| Formula | Space group | Case | Method | Remark | Calculated band gap [eV] | experiment |
|---|---|---|---|---|---|---|
| trigonal SiGe | P-3m1 | (11-20) surface, hydrogen-terminated film, 7.9 Å thick | LDA | - | 1.3 | Si0.5Ge0.5 (alloy, amorphous): optical gap = 1.45 eV (film, hydrogenated a-Si,Ge:H, about 50 at.% Ge, glow discharge, Tauc plot) |
| rhombohedral AlInSc2O6 | R3 | - | HSE06 | - | 5.2 | - |
| rhombohedral HfGe2N4 | R3m | - | PBE0@PBE | - | 2.8 | - |
| chalcopyrite TlCuSe2 | - | (1 1 0) surface, slab thickness = 8.3 Å | HSEsol | - | 0.7 | - |
| trigonal MoSnSrO6 | P312 | (11-20) surface, slab thickness = 5.3 Å | HSE06@PBE | - | 3.5 | - |
| MoTaN2 | - | film, in (10-10) orientation,, approximately 7 Å thick, with As on the outermost N sites | LDA (VWN) | - | 0.0 | - |
| FeSi-type RuGe | - | - | PBE+rVV10L | doubtful: the gap is so narrow that the bands may be crossed or inverted | 0.1 | band gap = 0.15 eV (B20 cubic, ceramic, electrical resistivity) |
| tetragonal gallium bismuthide | P4/nmm | (1 0 0) surface, slab thickness = 11.7 Å | LDA (VWN) | - | 0.0 | - |
| trigonal GeSSe | P3m1 | two-dimensional (2D) nanosheet, layer count 2 | HSE06 | - | 0.6 | - |
| rhombohedral BiSbTe3 | R3m | two-dimensional (2D) nanosheet, layer count 2 | PBE+D3 | - | 0.5 | - |
| NaGa4 | - | (100) film, about 8 Å thick, with Si for the outermost Ga | PBEsol | - | 0.0 | - |
| rhombohedral BiSbSeTe2 | R3m | two-dimensional (2D) nanosheet, layer count 2 | LDA | - | 0.4 | - |
| α-magnesium bismuthide | - | (11-20) surface, slab thickness = 9.4 Å | HSE06 | - | 0.5 | Mg3Bi2 (amorphous): optical gap = 0.15 eV (film, possibly lowered by composition fluctuations, optical measurements) |
| trigonal HfSiC2 | P3m1 | - | HSE06 | - | 1.9 | - |
| rhombohedral GaInSeTe | R3m | two-dimensional (2D) nanosheet, layer count 3 | HSE06@PBE | - | 1.2 | - |
| monoclinic Ge2SSe | P21/m | two-dimensional (2D) nanosheet, layer count 4 | HSE06@PBE | - | 1.8 | bulk Ge2SSe (alloy, Pnma): band gap = 1.38 eV (polarised absorption and photoreflectance) |
| layered hexagonal aluminum nitride | - | (10-10) surface, slab thickness = 17.2 Å | PBEsol+D3(BJ) | - | 1.9 | bulk AlN (2H, P63mc): band gap = 6.2 eV (direct) |
| monoclinic AuNi2 | C2/m | (1 0 0) surface, slab thickness = 19.6 Å | PBEsol | - | 0.0 | - |
| CuPt-ordered InGaP2 | R3m | - | HSE06@PBE | - | 1.5 | band gap = 1.85 eV (CuPt-ordered, 298 K, ordered alloy, smallest gap observed) |
| orthorhombic HZO | Cmmm | (1 0 0) surface, slab thickness = 10.3 Å | HSE06 | - | 4.2 | - |
| WCrP2 | P3m1 | - | PBE | - | 0.0 | - |
| rhombohedral AlBAs2 | R3m | (11-20) surface, slab thickness = 9.2 Å | PBEsol | - | 0.3 | - |
| rhombohedral AlGa3ZnMgO8 | R3m | - | HSE06@PBE | - | 5.0 | - |
| KRb2Bi | F-43m | - | PBE | doubtful: the gap is so narrow that the bands may be crossed or inverted | 0.1 | - |
| trigonal MoTiCN | P3m1 | - | HSE06 | - | 0.0 | - |
| orthorhombic In2AsSb | Pmn21 | (1 0 0) surface, slab thickness = 4.5 Å | HSEsol | - | 1.8 | InAs0.50Sb0.50 (alloy, zinc blende, F-43m): band gap = 0.11 eV (film, 5 K, magneto-infrared transmission) |
| rock-salt PbSe | Fm-3m | (001) surface, 18.5 Å film | revPBE | - | 1.0 | bulk PbSe (cubic, Fm-3m): band gap = 0.27 eV (300 K) |
| ZnHfO3 | R3c | - | PBE | - | 3.4 | - |
| trigonal Hg2CdS3 | P3m1 | (11-20) surface, slab thickness = 6.2 Å | LDA | - | 1.1 | - |
| tetragonal TiPbSr2O6 | I4/m | - | HSE06 | - | 3.1 | - |
| monoclinic Ni2CoB3 | C2/m | - | LDA | - | 0.0 | - |
| orthorhombic InB2P3 | Imm2 | (1 0 0) surface, slab thickness = 5.1 Å | LDA | - | 0.0 | - |